Computed values

LiNiO2 [C2/c] / a test of r2SCAN+U's magnetic order (no splitting calculated) / average altermagnetic splitting ⟨ΔE⟩ from HSE06: 0.000 eV
InGaIr2S6 [Fdd2] / DFT-r2SCAN / atomic volume: 19 Å³/atom
NiMn₂F₆ [P4₂/mnm] / DFT-r2SCAN / ΔEf: -2.7 eV per atom
Ti₇B₁₀C₂ [R3̄m] / DFT-r2SCAN / atomic volume: 9 Å³/atom
Cs₂Co₂O₅ [Cm] / r2SCAN+U / mass density: 3.79 g cm⁻³ / decomposition energy (negative if stable): 104 meV atom⁻¹
MnGeO₃ [Pmma] / PBEsol+DMFT at 600 K, paramagnetic / maximum DMFT instantaneous local moment √⟨m_z²⟩: 4.84 μB / largest screened local moment along one axis from paramagnetic DMFT: 4.8 μB / paramagnetic bandgap Eg calculated with DMFT: 3.2 eV
SrHfF₆ [Fm3̄m] / DFT-HSE06 / calculated Eg (direct): 9.28 eV
Ca4PbO5 [R-3m], no spin / r2SCAN+rVV10 / mass density: 5.17 g cm⁻³ / cohesive energy: 5.44 eV per atom
PbO [Pmn21] / HSE06+D3 / ΔEf: -1.0 eV per atom [measured: PbO (β (yellow)): formation enthalpy -51.94 kcal/mol (298 K)]
CsRbGa₂S₄ [C2] / DFT-PBE / ΔEf: -1.1 eV per atom
BiCdO₂Cl [P4mm] / rev-vdW-DF2 / atomic volume: 20 Å³/atom [measured: BiCdO2Cl (P21/m): volume 18.65 Å³/atom (293 K, diffraction)]
Ac₂CuTcO₆ [P2₁/c] / DFT-r2SCAN / net magnetic moment μ: 0.0 Bohr magnetons per atom
Ti3O2F5 [Immm], pair: F O / PET-OMATPES scaled to r2SCAN, in a cluster expansion on structures that the potential relaxed and DFT didn't / proportion of anti-site defects at 1000 K (MLIP-based CE, DFT-scaled): 0.3 % / ordering energy from an MLIP-based cluster expansion, scaled to DFT: 169 meV atom⁻¹
MgBeO2 [Pna21] / DFT-r2SCAN / ΔEf: -2.9 eV per atom
U₃B₂N₃ [Cmmm] / DFT-r2SCAN (remark: the crystal is unstable) / negative of the reaction energy with ice: 2.95 eV per molecule
Rb₂AuBr [P4/mmm] / DFT-r2SCAN / ΔEf: -1.1 eV per atom